First-principles data

LaVO4 [P21/c]; DFT (r2SCAN); average linear thermal expansion coefficient at 300 K 8.2 ×10⁻⁶ K⁻¹; mean coefficient of linear thermal expansion from 300 to 1000 K 9.2 ×10⁻⁶ K⁻¹; full-QHA average linear expansion coefficient α at 300 K 8.5 ×10⁻⁶ K⁻¹; Grüneisen parameter γ at 300 K 1.12; thermal pressure slope αV·KT at 300 K 2.5 MPa/K; ZPE-induced relative change in equilibrium volume 0.58 % of volume; vs lab value: linear thermal expansion coefficient = 9.74 10⁻⁶/K (303 to 1173 K, high-temperature powder XRD)
2H-MoSe2 [P63/mmc]; r²SCAN+rVV10; average linear thermal expansion coefficient at 300 K 7.1 ×10⁻⁶ K⁻¹; mean coefficient of linear thermal expansion from 300 to 1000 K 7.5 ×10⁻⁶ K⁻¹; full-QHA average linear expansion coefficient α at 300 K 7.5 ×10⁻⁶ K⁻¹; Grüneisen parameter γ at 300 K 0.39; thermal pressure slope αV·KT at 300 K 0.70 MPa/K; ZPE-induced relative change in equilibrium volume 0.26 % of volume; vs lab value: linear thermal expansion coefficient = 7.2 10⁻⁶/K (in the basal plane, 293 to 1073 K, X-ray diffraction)
B1 hafnium monocarbide; DFT (r2SCAN); average linear thermal expansion coefficient at 300 K 5.6 ×10⁻⁶ K⁻¹; mean coefficient of linear thermal expansion from 300 to 1000 K 6.6 ×10⁻⁶ K⁻¹; full-QHA average linear expansion coefficient α at 300 K 5.7 ×10⁻⁶ K⁻¹; Grüneisen parameter γ at 300 K 1.61; thermal pressure slope αV·KT at 300 K 4.0 MPa/K; ZPE-induced relative change in equilibrium volume 0.52 % of volume; vs lab value: linear thermal expansion coefficient = 6.6 10⁻⁶/K (fcc)
Hf1 Mg2 O4 [#12]; DFT (r2SCAN); average linear thermal expansion coefficient at 300 K 7.1 ×10⁻⁶ K⁻¹; mean coefficient of linear thermal expansion from 300 to 1000 K 8.8 ×10⁻⁶ K⁻¹; full-QHA average linear expansion coefficient α at 300 K 7.3 ×10⁻⁶ K⁻¹; Grüneisen parameter γ at 300 K 1.22; thermal pressure slope αV·KT at 300 K 2.9 MPa/K; ZPE-induced relative change in equilibrium volume 0.80 % of volume
T′-La2CuO4 [I4/mmm]; DFT (r2SCAN); average linear thermal expansion coefficient at 300 K 11.3 ×10⁻⁶ K⁻¹; mean coefficient of linear thermal expansion from 300 to 1000 K 12.4 ×10⁻⁶ K⁻¹; full-QHA average linear expansion coefficient α at 300 K 12.1 ×10⁻⁶ K⁻¹; Grüneisen parameter γ at 300 K 1.85; thermal pressure slope αV·KT at 300 K 4.6 MPa/K; ZPE-induced relative change in equilibrium volume 0.69 % of volume; vs lab value: La2CuO4 (Cmce): linear thermal expansion coefficient = 13.8 10⁻⁶/K (293 to 1273 K, mean value)
L21 Ni2HfSn; DFT (r2SCAN); average linear thermal expansion coefficient at 300 K 13.4 ×10⁻⁶ K⁻¹; mean coefficient of linear thermal expansion from 300 to 1000 K 13.8 ×10⁻⁶ K⁻¹; full-QHA average linear expansion coefficient α at 300 K 14.8 ×10⁻⁶ K⁻¹; electronic part of the thermal expansion 0.1 ×10⁻⁶ K⁻¹; Grüneisen parameter γ at 300 K 2.50; thermal pressure slope αV·KT at 300 K 6.7 MPa/K
Ag3 Ge3 P6 Sn2 [#217]; DFT (r2SCAN); average linear thermal expansion coefficient at 300 K 11.2 ×10⁻⁶ K⁻¹; mean coefficient of linear thermal expansion from 300 to 1000 K 11.8 ×10⁻⁶ K⁻¹; full-QHA average linear expansion coefficient α at 300 K 11.9 ×10⁻⁶ K⁻¹; Grüneisen parameter γ at 300 K 1.29; thermal pressure slope αV·KT at 300 K 2.3 MPa/K; ZPE-induced relative change in equilibrium volume 0.46 % of volume
hcp elemental silver; DFT (r2SCAN); average linear thermal expansion coefficient at 300 K 20.0 ×10⁻⁶ K⁻¹; full-QHA average linear expansion coefficient α at 300 K 24.0 ×10⁻⁶ K⁻¹; Grüneisen parameter γ at 300 K 2.60; thermal pressure slope αV·KT at 300 K 6.1 MPa/K; ZPE-induced relative change in equilibrium volume 0.47 % of volume; average atomic volume at 300 K 17.65 Å³/atom; vs lab value: volume = 17.81 Å³/atom (diffraction); Ag (fcc, Fm-3m): linear thermal expansion coefficient = 19.7 10⁻⁶/K (293 to 313 K), Grüneisen parameter = 2.4 (298 K, from expansion, compressibility and heat capacity)
ordered ZnSe0.875S0.125 [#216]; DFT (r2SCAN); average linear thermal expansion coefficient at 300 K 8.0 ×10⁻⁶ K⁻¹; mean coefficient of linear thermal expansion from 300 to 1000 K 8.5 ×10⁻⁶ K⁻¹; full-QHA average linear expansion coefficient α at 300 K 8.3 ×10⁻⁶ K⁻¹; Grüneisen parameter γ at 300 K 0.90; thermal pressure slope αV·KT at 300 K 1.6 MPa/K; ZPE-induced relative change in equilibrium volume 0.42 % of volume
Ge3 O1 Ti5 [#193]; DFT (r2SCAN); average linear thermal expansion coefficient at 300 K 10.1 ×10⁻⁶ K⁻¹; mean coefficient of linear thermal expansion from 300 to 1000 K 11.1 ×10⁻⁶ K⁻¹; full-QHA average linear expansion coefficient α at 300 K 10.6 ×10⁻⁶ K⁻¹; electronic part of the thermal expansion 0.2 ×10⁻⁶ K⁻¹; Grüneisen parameter γ at 300 K 1.80; thermal pressure slope αV·KT at 300 K 4.8 MPa/K
C2 Ga1 Ti3 [#194]; DFT (r2SCAN); average linear thermal expansion coefficient at 300 K 7.0 ×10⁻⁶ K⁻¹; mean coefficient of linear thermal expansion from 300 to 1000 K 8.2 ×10⁻⁶ K⁻¹; full-QHA average linear expansion coefficient α at 300 K 7.2 ×10⁻⁶ K⁻¹; electronic part of the thermal expansion 0.1 ×10⁻⁶ K⁻¹; Grüneisen parameter γ at 300 K 1.39; thermal pressure slope αV·KT at 300 K 3.5 MPa/K
FeSi-type manganese monosilicide; DFT (r2SCAN); average linear thermal expansion coefficient at 300 K 9.4 ×10⁻⁶ K⁻¹; mean coefficient of linear thermal expansion from 300 to 1000 K 10.4 ×10⁻⁶ K⁻¹; full-QHA average linear expansion coefficient α at 300 K 9.8 ×10⁻⁶ K⁻¹; electronic part of the thermal expansion -0.1 ×10⁻⁶ K⁻¹; Grüneisen parameter γ at 300 K 1.61; thermal pressure slope αV·KT at 300 K 4.9 MPa/K
Al5 Ni2 Zr1 [#139]; DFT (r2SCAN); average linear thermal expansion coefficient at 300 K 10.6 ×10⁻⁶ K⁻¹; mean coefficient of linear thermal expansion from 300 to 1000 K 11.6 ×10⁻⁶ K⁻¹; full-QHA average linear expansion coefficient α at 300 K 11.1 ×10⁻⁶ K⁻¹; electronic part of the thermal expansion 0.1 ×10⁻⁶ K⁻¹; Grüneisen parameter γ at 300 K 1.60; thermal pressure slope αV·KT at 300 K 4.1 MPa/K
rhombohedral lanthanum gallate [#167]; DFT (r2SCAN); average linear thermal expansion coefficient at 300 K 9.4 ×10⁻⁶ K⁻¹; mean coefficient of linear thermal expansion from 300 to 1000 K 10.8 ×10⁻⁶ K⁻¹; full-QHA average linear expansion coefficient α at 300 K 10.0 ×10⁻⁶ K⁻¹; Grüneisen parameter γ at 300 K 1.82; thermal pressure slope αV·KT at 300 K 5.1 MPa/K; ZPE-induced relative change in equilibrium volume 0.72 % of volume; vs lab value: LaGaO3 (orthorhombic, Pnma): linear thermal expansion coefficient = 10.6 10⁻⁶/K (single crystal)
La3 N6 Ta2 [#139]; DFT (r2SCAN); average linear thermal expansion coefficient at 300 K 8.1 ×10⁻⁶ K⁻¹; mean coefficient of linear thermal expansion from 300 to 1000 K 8.9 ×10⁻⁶ K⁻¹; full-QHA average linear expansion coefficient α at 300 K 8.6 ×10⁻⁶ K⁻¹; Grüneisen parameter γ at 300 K 1.84; thermal pressure slope αV·KT at 300 K 4.1 MPa/K; ZPE-induced relative change in equilibrium volume 0.48 % of volume
ordered Ga0.875Al0.125P [#216]; DFT (r2SCAN); average linear thermal expansion coefficient at 300 K 5.1 ×10⁻⁶ K⁻¹; mean coefficient of linear thermal expansion from 300 to 1000 K 6.0 ×10⁻⁶ K⁻¹; full-QHA average linear expansion coefficient α at 300 K 5.2 ×10⁻⁶ K⁻¹; Grüneisen parameter γ at 300 K 0.75; thermal pressure slope αV·KT at 300 K 1.3 MPa/K; ZPE-induced relative change in equilibrium volume 0.47 % of volume
theta-aluminium oxide; DFT (r2SCAN); average linear thermal expansion coefficient at 300 K 4.5 ×10⁻⁶ K⁻¹; mean coefficient of linear thermal expansion from 300 to 1000 K 6.4 ×10⁻⁶ K⁻¹; full-QHA average linear expansion coefficient α at 300 K 4.6 ×10⁻⁶ K⁻¹; Grüneisen parameter γ at 300 K 0.96; thermal pressure slope αV·KT at 300 K 2.7 MPa/K; ZPE-induced relative change in equilibrium volume 0.85 % of volume; vs lab value: Al2O3 (R-3c): linear thermal expansion coefficient = 8 10⁻⁶/K (dense ceramic); Al2O3 (α-Al2O3, R-3c): Grüneisen parameter = 1.27 (298 K)
ordered InAs0.75P0.25 [#215]; r²SCAN+rVV10; average linear thermal expansion coefficient at 300 K 4.9 ×10⁻⁶ K⁻¹; mean coefficient of linear thermal expansion from 300 to 1000 K 5.4 ×10⁻⁶ K⁻¹; full-QHA average linear expansion coefficient α at 300 K 5.1 ×10⁻⁶ K⁻¹; Grüneisen parameter γ at 300 K 0.65; thermal pressure slope αV·KT at 300 K 0.92 MPa/K; ZPE-induced relative change in equilibrium volume 0.32 % of volume
Sc4C3 [I-43d]; DFT (r2SCAN); average linear thermal expansion coefficient at 300 K 8.9 ×10⁻⁶ K⁻¹; mean coefficient of linear thermal expansion from 300 to 1000 K 10.0 ×10⁻⁶ K⁻¹; full-QHA average linear expansion coefficient α at 300 K 9.3 ×10⁻⁶ K⁻¹; Grüneisen parameter γ at 300 K 1.26; thermal pressure slope αV·KT at 300 K 3.1 MPa/K; ZPE-induced relative change in equilibrium volume 0.65 % of volume
ZrGeO4 (zirconium germanate) [#88]; DFT (r2SCAN); average linear thermal expansion coefficient at 300 K 4.8 ×10⁻⁶ K⁻¹; mean coefficient of linear thermal expansion from 300 to 1000 K 6.2 ×10⁻⁶ K⁻¹; full-QHA average linear expansion coefficient α at 300 K 4.9 ×10⁻⁶ K⁻¹; Grüneisen parameter γ at 300 K 1.13; thermal pressure slope αV·KT at 300 K 3.2 MPa/K; ZPE-induced relative change in equilibrium volume 0.65 % of volume
Co1 Ru7 [#187]; DFT (r2SCAN); average linear thermal expansion coefficient at 300 K 7.2 ×10⁻⁶ K⁻¹; mean coefficient of linear thermal expansion from 300 to 1000 K 7.7 ×10⁻⁶ K⁻¹; full-QHA average linear expansion coefficient α at 300 K 7.5 ×10⁻⁶ K⁻¹; electronic part of the thermal expansion 0.1 ×10⁻⁶ K⁻¹; Grüneisen parameter γ at 300 K 2.21; thermal pressure slope αV·KT at 300 K 6.6 MPa/K
CuAu-ordered GaSb0.5As0.5; r²SCAN+rVV10; average linear thermal expansion coefficient at 300 K 6.5 ×10⁻⁶ K⁻¹; mean coefficient of linear thermal expansion from 300 to 1000 K 7.0 ×10⁻⁶ K⁻¹; full-QHA average linear expansion coefficient α at 300 K 6.7 ×10⁻⁶ K⁻¹; Grüneisen parameter γ at 300 K 0.80; thermal pressure slope αV·KT at 300 K 1.2 MPa/K; ZPE-induced relative change in equilibrium volume 0.35 % of volume
BaSrTa2O7 [Immm]; DFT (r2SCAN); average linear thermal expansion coefficient at 300 K 9.1 ×10⁻⁶ K⁻¹; mean coefficient of linear thermal expansion from 300 to 1000 K 10.1 ×10⁻⁶ K⁻¹; full-QHA average linear expansion coefficient α at 300 K 9.7 ×10⁻⁶ K⁻¹; Grüneisen parameter γ at 300 K 1.42; thermal pressure slope αV·KT at 300 K 3.2 MPa/K; ZPE-induced relative change in equilibrium volume 0.59 % of volume
L12 Cu3Al; DFT (r2SCAN); average linear thermal expansion coefficient at 300 K 14.6 ×10⁻⁶ K⁻¹; mean coefficient of linear thermal expansion from 300 to 1000 K 15.4 ×10⁻⁶ K⁻¹; full-QHA average linear expansion coefficient α at 300 K 15.9 ×10⁻⁶ K⁻¹; Grüneisen parameter γ at 300 K 2.02; thermal pressure slope αV·KT at 300 K 6.5 MPa/K; ZPE-induced relative change in equilibrium volume 0.63 % of volume